According to DFT (r2SCAN), CuSc<sub>3</sub>SiS<sub>7</sub>(10-11) in P6<sub>3</sub> (remark: perhaps lowered by a distortion) has a surface energy per unit area of 0.58 J/m².
At the DFT (r2SCAN) level, MgRuGa<sub>2</sub> in Fm-3m shows a formation energy from the elements of -0.15 eV per atom.
According to HSEsol, Li<sub>2</sub>PbO<sub>2</sub> in P-1 has a volume of 13.2 Å³/atom.
According to r²SCAN+U+rVV10, TiVO<sub>4</sub>(OH) in Cc has a ρ of 3.06 g/cm³ and an E<sub>hull</sub> (compound itself excluded from the hull) of 19 meV/atom.
According to DFT (r2SCAN), Ac<sub>2</sub>MgO<sub>4</sub> in I4/mmm has a net spin moment of 0.00 Bohr magnetons per atom.
According to DFT (r2SCAN), interstitial hydrogen in Ti<sub>2</sub>Ga<sub>5</sub>Ge in P4/mmm has an E<sub>b</sub> of one added H atom of -0.95 eV, an effective volume of one added hydrogen atom of 3.1 Å³ and a H-induced change in net cell magnetic moment (one atom added) of 0.00 μB.
According to DFT (r2SCAN), Mg<sub>2</sub>TiB<sub>4</sub> in R-3m has a ρ of 3.08 g/cm³, an E<sub>hull</sub> (compound itself excluded from the hull) of 37 meV/atom, a cohesive energy of the solid of 5.20 eV per atom and a total DOS at the Fermi energy of 0.16 per eV per atom.
According to DFT (r2SCAN), ordered Mg<sub>0.5</sub>Zn<sub>0.5</sub>Al<sub>2</sub>As<sub>2</sub>Te in Pmn2<sub>1</sub> has a ρ of 4.10 g/cm³, an E<sub>hull</sub> (compound itself excluded from the hull) of 62 meV/atom and a cohesive energy of the solid of 3.42 eV per atom.
According to DFT (r2SCAN), NaSr<sub>3</sub>LaTi<sub>5</sub>O<sub>15</sub>(100) in I-42m has a surface energy per unit area of 1.13 J/m².
According to G0W0 with spin-orbit coupling, Ba<sub>2</sub>CdS<sub>2</sub>F<sub>2</sub> in P4<sub>2</sub>/nmc has a calculated energy gap of 4.04 eV.
According to DFT (r2SCAN), Ta<sub>2</sub>AlB<sub>6</sub> in P6/mmm has a calculated energy gap of 0.00 eV.
At the r²SCAN+DMFT at 600 K with a fixed double counting, paramagnetic level, iron monoaluminide in P4/mmm (double counting: fixed, kelvin: 600) shows a charge gap of the paramagnetic DMFT solution of 0.0 eV. When FeAl (Pm-3m) is measured, the band gap is 0 eV (metallic, no gap).
At the DFT (r2SCAN) level, Hf<sub>4</sub>Ta<sub>3</sub>Pb<sub>2</sub>C<sub>6</sub> in P-3m1 shows a formation energy from the elements of -0.76 eV per atom.
At the r²SCAN+rVV10 level, SnSeS in Pnma shows a volume of 24.2 Å³/atom.
At the DFT (r2SCAN) level, La3SiN4 in I4/mcm shows a net spin moment of 0.00 Bohr magnetons per atom.
At the r²SCAN+U level, NiAlO(AsO<sub>4</sub>) in P-1 shows a bulk modulus B<sub>0</sub> of 134 GPa.
According to DFT (r2SCAN), zirconium monosilicide in I4<sub>1</sub>/amd has a volume of 17.6 Å³/atom. Measurements on ZrSi (Cmcm) find a volume of 17.49 Å³/atom (diffraction).
According to r²SCAN+rVV10, KNa<sub>2</sub>BiO<sub>4</sub> in C2/m has a formation energy from the elements of -1.52 eV per atom.
According to DFT (r2SCAN), TiSiSb(001) in P4/nmm has a surface energy per unit area of 0.86 J/m².
At the DFT (r2SCAN) level, Pb<sub>2</sub>Sc<sub>14</sub>N<sub>10</sub>S<sub>3</sub> in P-6m2 shows a volume of 14.7 Å³/atom.
According to hybrid DFT (HSE06), cubic pyrochlore yttrium pyrogermanate has a calculated energy gap of 5.19 eV.
According to DFT (r2SCAN), LaCoSi<sub>3</sub> in I4mm has a volume of 16.7 Å³/atom.
According to DFT (r2SCAN), Ni<sub>10</sub>Al<sub>7</sub>Bi in I4/mmm has a calculated energy gap of 0.00 eV.
According to hybrid DFT (HSE06), SmZnAsO in P4/nmm (remark: 4f levels left out) has a calculated minimum vertical gap between the valence and conduction bands of 1.77 eV. As measured, SmZnAsO (P4/nmm) has a band gap of 1.9 eV (optical).